Simulation summary

formula, symmetry, case, method, result, experimental value
AgRhSe2, "R3m, #160", -, HSE06, computed E_g^dir 1.351 eV, -
In3GaP2Sb2, C2, -, r2SCAN+D4, computed E_g^dir 0.522 eV, -
Sc2S2Se, "Immm, #71", "+2% [001] uniaxial strain, lateral dimensions fixed", PBEsol, computed E_g^dir 1.549 eV, -
Sc2InAlN4, "P2/m, #10", -, DSH, computed E_g^dir 3.045 eV, -
Y4Ge2Br3Cl, "Cm, #8", -, r2SCAN+D3(BJ), computed E_g^dir 0.337 eV, -
K2CdTiO4, "I-4, #82", -, QSGW, computed E_g^dir 6.632 eV, -
ZnAl2SeTe3, "P1, #1", "-2.25% [001] uniaxial strain, lateral dimensions fixed", TASK, computed E_g^dir 2.995 eV, -
potassium sulphide, "P4_2/mnm, #136", -, HSE06, computed E_g^dir 2.401 eV, -
chalcopyrite CuInS2, I-42d, at 1.5 GPa, HSE06, computed E_g^dir 1.279 eV, "CuInS2 (chalcopyrite, I-42d) at ambient pressure: band gap = 1.5 eV"
LiNbO3-type zinc metastannate, "R3c, #161", -, r2SCANh, computed E_g^dir 2.979 eV, band gap = 3.4 eV
In3AlP4, R3m, -, HISS, computed E_g^dir 2.373 eV, "In3AlP4 (alloy, P63mc): band gap = 2.05 eV (nanostructure, 300 K, cathodoluminescence)"
copper(I) nitride, "Pm-3m, #221", "ε_biax = +2.25% in the (001) plane, all other strains zero", HISS, computed E_g^dir 2.144 eV; E_strain 12.45 meV per atom; average in-plane stress (tensile positive) 6.019 GPa, "Cu3N (cubic anti-ReO3, Pm-3m): smallest direct gap = 1.68 eV (film, 300 K, FTIR transmission and reflection)"